Simulation summary

compound; space group; system; method; remark; highest optical phonon frequency at Γ [1/cm]; experiment
monoclinic Ga₃AlN₂P₂; Cm, #8; -; GGA-PBEsol; without LO-TO splitting; 559; -
rhombohedral Bi2Te3; R-3m; -1.5% uniaxial strain along [11-20]; HSE06+D3(BJ); without LO-TO splitting; 155; unstrained Bi2Te3 (tetradymite, R-3m): highest zone-centre phonon = 134 cm⁻¹ (Raman spectroscopy)
Ca2Cu2AsSb; P-6m2; -1.2% biaxial strain in the (10-10) plane; GGA-PBEsol; without LO-TO splitting; 248; -
rhombohedral Y₃Ge₂; R3̄m, #166; -; HSE06+D3(BJ); without LO-TO splitting; 197; -
rhombohedral Nb₂Mo₃; R3̄m, #166; at 2 GPa; GGA-PBEsol; without LO-TO splitting; 252; -
Cd2Sn2As2BiSb; C2; at 0.5 GPa; SevenNet-l3i5+D3(BJ) (machine-learned potential); without LO-TO splitting; 201; -
tetragonal La₂NbAsO₈; I4̄m2, #119; +2% biaxial strain in the (100) plane, other dimensions held; r²SCAN; without LO-TO splitting; 857; -
Zn2Cd3S3Se2; R3m; -; MACE-MPA-0 (machine-learned potential); without LO-TO splitting; 295; -
tetragonal ZnTl₂Se₄; I4̄2m, #121; -; DFT-LDA; without LO-TO splitting; 213; -
NaBiTe2; R-3m; -; GAM; without LO-TO splitting; 129; -
monoclinic Ga₂Al₂N₃Sb; Cm, #8; -; GGA-PBEsol; without LO-TO splitting; 879; -
orthorhombic Ba₆Cu₂AuBi₃; Immm, #71; -; r²SCAN; without LO-TO splitting; 98; -
3C-SiC; F-43m; -; r²SCAN; without LO-TO splitting; 798; highest zone-centre phonon = 797.5 cm⁻¹ (3C (zinc blende), 292 K, FTIR reflectance)
monoclinic ordered Hf₀.₇₅Ti₀.₂₅S₂; C2/m, #12; -; r²SCAN; without LO-TO splitting; 412; -
cubic Au₇Pt; Fm3̄m, #225; -; PET-OMAD-S (machine-learned potential); without LO-TO splitting; 159; -
PbSi4C2Ge3; Imm2; -; GGA-PBEsol; without LO-TO splitting; 845; -
rhombohedral Sn₃AsO₄F₃; R3, #146; on the lattice of Sn3PO4F3; GGA-PBEsol; without LO-TO splitting; 812; -
InGaAl3N5; R3m; -1.5% biaxial strain in the (0001) plane; GGA-PBEsol; without LO-TO splitting; 846; -
orthorhombic NaIn₂Cl₃; Immm, #71; -; BLYP; "doubtful: it relaxed to a cell whose proportions differ from the given one's by over 8%; without LO-TO splitting"; 132; -
orthorhombic CuSn₄; Ccce, #68; -2% uniaxial strain along [010]; PET-MAD-S 1.6 (machine-learned potential); "doubtful; without LO-TO splitting"; 173; -
In3AlSe6; R3; -; GGA-PBEsol; without LO-TO splitting; 264; -
CuAl5; C2/m; -; r²SCAN; without LO-TO splitting; 369; -
trigonal GeSi₅C₅Sn; P3m1, #156; +1.6% biaxial strain in the (0001) plane; GGA-PBEsol; without LO-TO splitting; 855; -
RbNaMgO2; C2/c; -; MACE-MPA-0 (machine-learned potential); without LO-TO splitting; 518; -